Simulation summary

Laves phase RbBi2, neutral Ar_i, 24-site supercell, μ_Bi at the Bi-rich limit | DFT-PBEsol | formation energy E_f: 2.41 eV
MgLaRu (space group P31m, No. 157), neutral H_i, 27-atom cell, μi = μi(pure element) | DFT-r2SCAN | formation energy E_f: -0.74 eV
Ba2Si3O8 (space group P21/c, No. 14) | DFT-HSE06 | atomic volume: 15.8 Å^3/atom; vs experiment: volume 15.64 Å³/atom (diffraction)
InBiS, I_S in a sheet, 1 in every 12 substituted | DFT-r2SCAN (remark: doubtful: a missing or small moment may come from starting with too little spin, or none) | ΔE_sub: 1.24 eV